Simulation summary

At the HSE06@PBE level, Rb<sub>2</sub>PdC<sub>2</sub> (P-3m1) shows a calculated minimum direct energy gap of 2.547 eV. Experimentally, Rb2PdC2 (P-3m1) has a smallest direct gap of 2.77 eV (powder, diffuse reflectance).

According to DFT (LDA), Sr<sub>2</sub>PbSnO<sub>6</sub> (C2/m) (remark: doubtful: it includes the strain energy of another functional's geometry) has a ΔH<sub>f</sub> of -2.30 eV atom⁻¹.

At the optB88-vdW level, Pt4SSe3Te4 (P3m1) shows a density of states within about 0.4 eV of the Fermi energy of 0.357 states/eV per atom.

At the PET-OMat-S (machine-learned potential) level, the neutral Zn vacancy (site 2 of 2) in MnZn<sub>3</sub> (P4/mmm) (zinc-rich, 32 atoms/cell) (remark: doubtful) shows a formation energy E<sub>f</sub> of 1.18 eV.

According to DFT-PBE, B20 nickel monosilicide(001) surface (P2<sub>1</sub>3) (film 11.2 angstroms in thickness) (remark: doubtful: it includes the strain energy of another functional's geometry) has a surface formation energy of 0.70 J/m^2.

According to DFT-r2SCAN, a Sn dopant on a Si site in hexagonal chromium disilicide (1/18 substitution) has an energy of substitution of 2.79 eV.

According to DFT (LDA), ordered In<sub>0.5</sub>Ga<sub>0.5</sub>ScO<sub>3</sub> (Cm) has a mean atomic volume of 11.5 Å^3/atom.

According to DFT-PBEsol, the neutral N vacancy in TiTaCN (R3m) (calculated in a cell of 28 atoms) has a density of states within about 0.4 eV of the Fermi energy of 0.358 states/eV per atom.